[DFT-PBEsol] MoWS2Se2 in Cm, #8: calculated band gap Eg = 0.8 eV; vs expt.: MoWS2Se2 (alloy, P63/mmc): optical gap 1.74 eV (nanostructure, UV-Vis absorbance)
[DFT-HSE06] Zn2Cd2TeSe3 in Fmm2, #42: calculated band gap Eg = 1.6 eV
[DFT-PBEsol] Sr3LiAsO6 in R-3c, #167: calculated band gap Eg = 3.0 eV
[DFT-PBE] Ti, slab model of the (11-20) surface, roughly 9 Å in thickness, outermost Ti sites occupied by Ta: calculated band gap Eg = 0.0 eV